First-principles data

Calculations on AgAl3(100) surface (C2/m, #12) (9.6 Å slab) with DFT-PBE (remark: doubtful: the k-mesh, or the interpolation on it, may be too coarse) yield a density of states within about 0.2 eV of the Fermi level of 0.348 states/eV per atom.

Calculations on TiNbN2(001) surface (I4_1/amd, #141) (4.3 Å slab) with DFT-PBE yield a density of states within about 0.2 eV of the Fermi level of 0.589 states/eV per atom.

Calculations on AuIn4 (Ccce, #68) with DFT-PBEsol yield a density of states within about 0.2 eV of the Fermi level of 0.378 states/eV per atom.

With AM05, we obtain for NaMoSO(11-20) surface (R3m, #160) (4.6 Å slab) (remark: doubtful: the cells may differ in a second way, such as a distortion that only some of them made, so their differences needn't come from the stated change) a density of states within about 0.2 eV of the Fermi level of 0.466 states/eV per atom.

With DFT-PBEsol, we obtain for B19 WIr(100) surface (4.4 Å slab) a density of states within about 0.2 eV of the Fermi level of 0.862 states/eV per atom.

With rev-vdW-DF2, we obtain for CdI2-type ferrous bromide a density of states within about 0.2 eV of the Fermi level of 0.941 states/eV per atom, a mean Fermi velocity of 1.236 10⁵ m/s, a spin polarisation near the Fermi level of -100 % and a largest spin moment on one atom of 3.452 μB. Experiment gives it an ordered moment of 4.4 μB (CdI2-type, for Fe).

With DFT-PBE, we obtain for TiMo3CN (Imm2, #44) a density of states within about 0.2 eV of the Fermi level of 0.480 states/eV per atom.

With DFT (LDA), we obtain for a (101)-oriented film of NiFe (≈10 Å thick, Fe → Mn substitution at the outermost Fe sites) a density of states within about 0.2 eV of the Fermi level of 1.050 states/eV per atom, a spin polarisation near the Fermi level of -12.99 % and a largest spin moment on one atom of 2.902 μB.